According to r²SCAN, IrMnCoSi (F-43m) has an energy of formation of -0.6 eV per atom.
At the PET-MAD-S 1.6 (machine-learned potential) level, Zn6SeTe5 (Cm, No. 8) shows a lowest optical phonon at the zone centre (negative if imaginary) of 46.14 cm⁻¹.
According to LDA, Mn3MgSe4 (P-4m2, No. 115) has a mean electron mass of 1.64 electron masses.
According to PBEsol, α-quartz SiO2 (P3221) (-1% biaxial strain in the (0001) plane) (remark: without LO-TO splitting) has a top optical phonon of 1138 cm⁻¹. Experimentally, unstrained SiO2 (P3221) has a highest zone-centre phonon of 1157 cm⁻¹ (1.5 K, infrared reflectivity fit).
At the r²SCAN level, Na2TaNbO6 (P4/mmm) shows a calculated smallest direct gap of 2.421 eV.
At the r²SCAN level, δ-VN shows a volume of 9 Å³ per atom. When it is measured, the volume is 8.82 Å³/atom (293 K, diffraction).
At the PBEsol level, RuFe (P4/nmm, No. 129) (+3% biaxial strain parallel to (001), zero out-of-plane strain) shows a net moment of 1.2 μB per atom.
According to PET-OMat-S (machine-learned potential), VTiCr4C4 (C2/m, No. 12) (remark: without LO-TO splitting) has a top optical phonon of 700 cm⁻¹.
At the PET-OMat-S (machine-learned potential) level, Cu2FeSSe2 (P3m1) (+1% uniaxial strain along [11-20]) shows an energy relative to the unstrained cell of -1.298 meV/atom and a uniaxial stress, positive in tension of 0.509 GPa.
At the PBEsol level, wurtzite AlP shows a static permittivity of 11. Experimentally, AlP (zincblende, F-43m) has a static permittivity of 9.8 (298 K).
At the r²SCAN+rVV10 level, ZrWS4 (P-6m2, No. 187) shows a calculated band gap of 0.0 eV.
At the PBEsol level, Li2CdSiSe4 (I-4) shows a volume of 24 Å³ per atom.
At the PBEsol level, ZrHfN2 (P4/mmm) shows a density of states within about 0.2 eV of the Fermi level of 0.305 states/eV per atom and a mean Fermi velocity of 10.18 10⁵ m/s.
According to MACE-MPA-0 (machine-learned potential), VTiZrN3 (P3m1, No. 156) (ε_biax = -1% in the (11-20) plane) has an energy relative to the unstrained cell of 2.720 meV/atom and a mean in-plane stress, positive in tension of -4.399 GPa.
At the PBEsol level, Hf2Ti3C2N3 (Cm, No. 8) (ε_biax = -1.5% in the (010) plane) shows a lattice constant a of 10.07 Å, a lattice constant b of 3.116 Å, a lattice constant c of 7.470 Å, a density of 9.178 g/cm³, a mean distance to the nearest neighbour of 2.141 Å and a shortest distance from N to its first shell of neighbours of 2.137 Å.
According to SCAN, rutile-type IrO2 (ε_biax = +1% in the (110) plane) has a density of states within about 0.2 eV of the Fermi level of 0.499 states/eV per atom.
According to PBE+D3(BJ), Al4N3P (P-6m2, No. 187) (remark: doubtful: the cell is unstable against strain in DFT) has an elastic constant C11 of 162.8 GPa, an elastic constant C12 of 292.8 GPa, an elastic constant C13 of 40.63 GPa, an elastic constant C33 of 62.75 GPa and an elastic constant C44 of 22.97 GPa.
According to LDA, Ni3Ru2Ta2Si8 (R3m, No. 160) (ε_biax = +1% in the (0001) plane) has a calculated band gap of 0.0 eV.
At the PBEsol level, ordered In0.5Al0.5N (P-4m2, No. 115) (remark: doubtful) shows a mean electronic relative permittivity of 6.400 and a long-wavelength refractive index (mean over directions) of 2.530.
According to r²SCAN, Zr2HfBa3O9 (P4/mmm, No. 123) has an energy of formation of -3.7 eV per atom.
At the PET-OMat-S (machine-learned potential) level, In2Sc2YN5 (R-3m, No. 166) (R-3m-type order, 25% pairs of dissimilar atoms) shows a volume of 13 Å³ per atom.
According to r²SCAN, GaIn2AsSb2 (Pmn21, No. 31) (uniaxial strain ε = +1.2% along [100]) has a volume of 31 Å³ per atom.
According to PBE0@PBE, Al2GaP3 (Imm2, No. 44) (in the GaAl2As3 lattice) has a calculated smallest direct gap of 3.191 eV.
At the r²SCAN level, gray antimony (Sb) (ε_biax = +1% in the (0001) plane) shows an energy relative to the unstrained cell of 1.847 meV/atom and a mean in-plane stress, positive in tension of 0.939 GPa.